{"compound": "Sn3GeTe4", "space_group": "R3m", "method": "r2SCAN+rVV10", "average self-force constant of Sn [N/m]": 48, "average self-force constant of Ge [N/m]": 55, "average self-force constant of Te [N/m]": 62}
{"compound": "monoclinic barium bismuth oxide", "space_group": "C2/m", "method": "r2SCAN with spin–orbit coupling", "remark": "The undoped crystal's own electrons and holes change the coefficient by 10 μV/K or more up to 10¹⁸ per cm³ at 300 K, up to 10²⁰ at 600 K and up to 10²⁰ at 900 K, and the second set's often at heavier doping and lower temperature too. Those values, of which some even have their sign reversed, hang on the gap, and on giving electrons and holes the same relaxation time. r2SCAN usually makes a gap too narrow. HSE06 gives these bands a gap of 0.59 eV", "zero-doping Seebeck coefficient at 300 K in the third most conductive principal direction [μV K⁻¹]": -312, "zero-doping Seebeck coefficient at 600 K in the third most conductive principal direction [μV K⁻¹]": -154, "zero-doping Seebeck coefficient at 900 K in the third most conductive principal direction [μV K⁻¹]": -106}
{"compound": "MnTi2SbO8", "space_group": "Cmmm", "system": "absolute temperature 300 K", "method": "r2SCAN+U", "κ_L along a in a single 100 nm grain [W/(m·K)]": 7.7, "phonon thermal conductivity in the b direction inside one 100 nm grain [W/(m·K)]": 6.2, "κ_L ∥ c (within one 100 nm grain) [W/(m·K)]": 9.4}
{"compound": "MgAl2Te4", "space_group": "I-4", "method": "r2SCAN+rVV10", "remark": "without LO-TO splitting", "ω_max(Γ) [cm^-1]": 333}
{"compound": "YAs3O9", "space_group": "Cc", "method": "DFT-r2SCAN", "remark": "signs depend on the cell's orientation", "nonlinear optical coefficient d32 [pm/V]": 1.62, "nonlinear optical coefficient d11 [pm/V]": 0.79, "nonlinear optical coefficient d33 [pm/V]": -0.61, "nonlinear optical coefficient d13 [pm/V]": -0.56, "nonlinear optical coefficient d12 [pm/V]": -0.38, "nonlinear optical coefficient d31 [pm/V]": -0.24}
{"compound": "SrYAgTe2Se", "space_group": "Cmcm", "method": "r2SCAN with spin–orbit coupling", "remark": "The undoped crystal's own electrons and holes change the coefficient by 10 μV/K or more up to 10¹⁸ per cm³ at 900 K, and the second set's often at heavier doping and lower temperature too. Those values hang on the gap, and on giving electrons and holes the same relaxation time. r2SCAN usually makes a gap too narrow. HSE06 gives these bands a gap of 1.37 eV", "intrinsic carrier conc. (T = 600 K) [cm⁻³]": 1.2e+15, "intrinsic carrier conc. (T = 900 K) [cm⁻³]": 8.2e+16}
{"compound": "zinc-blende AlAs", "space_group": "F-43m", "method": "DFT-r2SCAN", "remark": "without LO-TO splitting", "ω_max(Γ) [cm^-1]": 358, "lab value": "highest zone-centre phonon 363 cm⁻¹ (zinc blende, Raman)"}
{"compound": "erbium monobismuthide", "space_group": "Fm-3m", "method": "DFT-HSE06", "Seebeck coefficient at zero doping and 300 K with 1/τ(E) ∝ DOS(E) [μV K⁻¹]": -1, "Seebeck coefficient at zero doping and 600 K with 1/τ(E) ∝ DOS(E) [μV K⁻¹]": -1, "Seebeck coefficient at zero doping and 900 K with 1/τ(E) ∝ DOS(E) [μV K⁻¹]": 0}
{"compound": "Ag6CrSiO8", "space_group": "I41/amd", "method": "HSE06 with spin–orbit coupling", "Seebeck coefficient at zero doping and 600 K with 1/τ(E) ∝ DOS(E) [μV K⁻¹]": -532, "Seebeck coefficient at zero doping and 900 K with 1/τ(E) ∝ DOS(E) [μV K⁻¹]": -390}
{"compound": "YCu2ScO2Se2", "space_group": "P4mm", "system": "holes", "method": "HSE06 with spin–orbit coupling", "Seebeck coefficient S at T = 900 K and doping concentration 1e+18 cm⁻³ [μV K⁻¹]": 761, "Seebeck coefficient S at T = 900 K and doping concentration 1e+19 cm⁻³ [μV K⁻¹]": 563, "Seebeck coefficient S at T = 900 K and doping concentration 1e+20 cm⁻³ [μV K⁻¹]": 366, "Seebeck coefficient S at T = 900 K and doping concentration 1e+21 cm⁻³ [μV K⁻¹]": 177}
{"compound": "LuGaO3", "space_group": "P63cm", "method": "DFT-r2SCAN", "main Raman peak position [cm^-1]": 669, "percentage contribution of the strongest mode to the total integrated Raman intensity": 35, "scattering efficiency of the most intense Raman band [×10⁻⁹ per cm per sr]": 63, "Raman scattering efficiency integrated over the whole spectrum [×10⁻⁹ per cm per sr]": 180, "average ion-clamped dielectric constant": 3.97}
{"compound": "Ba2PdH4", "space_group": "Pnma", "method": "DFT-r2SCAN", "one-dimensional r.m.s. amplitude of vibration of barium atoms at 298 K [angstrom]": 0.108, "one-dimensional r.m.s. amplitude of vibration of palladium atoms at 298 K [angstrom]": 0.112, "one-dimensional r.m.s. amplitude of vibration of hydrogen atoms at 298 K [angstrom]": 0.195}
{"compound": "tin triphosphide", "space_group": "R-3m", "method": "PBEsol with spin–orbit coupling", "TCR at 300 K [% per K]": 0.38, "resistivity ρ at T = 77 K [μΩ-cm]": 4.7, "electrical resistivity ρ at 300 K of a 8 nm wire oriented along the most favourable of the three axes [μΩ-cm]": 42, "300 K current-weighted mean free path of conduction electrons [nm]": 9.1, "Drude lifetime τ_D at T = 300 K [fs]": 12, "electronic contribution to the thermal conductivity at 300 K (Wiedemann–Franz law) [W/(m·K)]": 21}
{"compound": "ZnNiFe4O8", "space_group": "R3m", "system": "absolute temperature 300 K", "method": "r2SCAN+U", "phonon frequency at 50% of cumulative κ_lat (grain size 100 nm) [cm^-1]": 97, "phonon frequency at 90% of cumulative κ_lat (grain size 100 nm) [cm^-1]": 244}
{"compound": "CrSbSe3", "space_group": "P21/m", "method": "r2SCAN+rVV10", "average self-force constant of Cr [N/m]": 143, "average self-force constant of Sb [N/m]": 122, "average self-force constant of Se [N/m]": 101}
{"compound": "Na2TeBr6", "space_group": "R-3", "method": "r2SCAN+rVV10", "constant-volume specific heat (Cv, 298 K) [J g⁻¹ K⁻¹]": 0.334}